Compound	Symmetry	Case	measured	Method	Remark	Highest zone-center phonon frequency [cm⁻¹]
BaSrSi4	P2/m	-	-	PET-MAD-S 1.6 (machine-learned potential)	without LO-TO splitting	410
tetragonal NbGa3	I4/mmm, no. 139	-	-	GGA-PBEsol	without LO-TO splitting	255
trigonal W2S3Se	P3m1, no. 156	under 4.5 GPa	-	PBE+D3(BJ)	without LO-TO splitting	443
NbAs	I41md	+3.6% uniaxial strain along [001]	NbAs (I41md): highest zone-centre phonon = 268 cm⁻¹ (at room temperature, by Raman spectroscopy, on a single crystal)	GGA-PBEsol	doubtful: the k-mesh, or the interpolation on it, may be too coarse; without LO-TO splitting	271
orthorhombic CsAuSe	Cmcm, no. 63	(001) in-plane biaxial strain of +1.5%	-	GGA-PBEsol	without LO-TO splitting	234
D022 VAl3	I4/mmm, no. 139	+3.6% biaxial strain parallel to (001), zero out-of-plane strain	-	r²SCAN	without LO-TO splitting	345
CuAlCr4S8	F-43m	+0.75% biaxial strain in the (001) plane	-	CHGNet 0.3.0 (machine-learned potential)	without LO-TO splitting	311
CdI2-type SnSe2	-	(0001) in-plane biaxial strain of +1.5%	-	PBE+D3(BJ)	without LO-TO splitting	231
monoclinic GaAl3Sb2As2	Pm, no. 6	+2% [010] uniaxial strain, lateral dimensions fixed	-	PET-OMat-S (machine-learned potential)	without LO-TO splitting	333
LaHg2	P6/mmm	-	-	r²SCAN	without LO-TO splitting	118
GeSi5	P3m1	+2.25% biaxial strain in the (0001) plane	-	PET-OMat-S (machine-learned potential)	without LO-TO splitting	484
tetragonal RbKBrI	P4/mmm, no. 123	(001) in-plane biaxial strain of +3.6%	-	GGA-PBE	without LO-TO splitting	99
tetragonal AgIn2Sn2	I4mm, no. 107	-	-	SevenNet-0 (machine-learned potential)	without LO-TO splitting	82
orthorhombic PtNiSi2	Pmc2_1, no. 26	under 5 GPa	-	r²SCAN	without LO-TO splitting	423
Li2TaNbO6	P4/mmm	-	-	SevenNet-l3i5 (machine-learned potential)	without LO-TO splitting	889
trigonal Zn2SSe	P3m1, no. 156	-	-	GGA-PBE	without LO-TO splitting	315
tetragonal Ag4OI2	I4/mmm, no. 139	using the Na4OI2 cell parameters	-	GGA-PBEsol	without LO-TO splitting	292
hexagonal CrFeB4	P-6m2, no. 187	-	-	PET-OMat-S (machine-learned potential)	without LO-TO splitting	761
galena (PbS)	Fm-3m, no. 225	-	highest zone-centre phonon = 65.04 cm⁻¹ (300 K, zone-centre TO phonon)	GGA-PBEsol	without LO-TO splitting	75
β-InSe	P63/mmc	-1.5% biaxial strain in the (0001) plane	unstrained InSe (P63/mmc): highest zone-centre phonon = 227 cm⁻¹ (micro-Raman at room temperature)	LDA	without LO-TO splitting	235
TaS2	-	sheet, +2% biaxial strain in its plane	-	PET-OMat-S (machine-learned potential)	without LO-TO splitting	387
tetragonal In2Te5	I4/m, no. 87	-	-	GGA-PBEsol	without LO-TO splitting	187
A15 Mo3Al	-	-	-	GGA-PBE	without LO-TO splitting	341
trigonal HfSSe	P3m1, no. 156	uniaxial strain ε = +4.5% along [0001]	-	optB88-vdW	without LO-TO splitting	292
B1 KCl	-	under 2 GPa	KCl (Fm-3m) at ambient pressure: highest zone-centre phonon = 145.4 cm⁻¹	MACE-MPA-0 (machine-learned potential)	without LO-TO splitting	156
willemite-II Si3N4	I-43d, no. 220	sheared by +3.38% between the [001] and [110] axes	unstrained Si3N4 (P63/m): highest zone-centre phonon = 1047 cm⁻¹ (Raman)	GGA-PBE	without LO-TO splitting	917
monoclinic In4S5Se	C2, no. 5	+1% [100] uniaxial strain, lateral dimensions fixed	-	LDA	without LO-TO splitting	330
half-Heusler YPtBi	-	(111) in-plane biaxial strain of -1.5%	-	LDA	without LO-TO splitting	179
WO2	P21/c	on the lattice of TiO2	-	SevenNet-0 (machine-learned potential)	doubtful: this method may have relaxed the cell to another structure than the given one; without LO-TO splitting	591
orthorhombic Ti2SiGe	Pmmm, no. 47	-	-	MACE-MPA-0 (machine-learned potential)	without LO-TO splitting	344
orthorhombic GeV4C4Sn	Imm2, no. 44	-	-	MACE-MPA-0 (machine-learned potential)	without LO-TO splitting	546
rhombohedral LiBiO3	R-3, no. 148	-	-	SevenNet-l3i5 (machine-learned potential)	without LO-TO splitting	578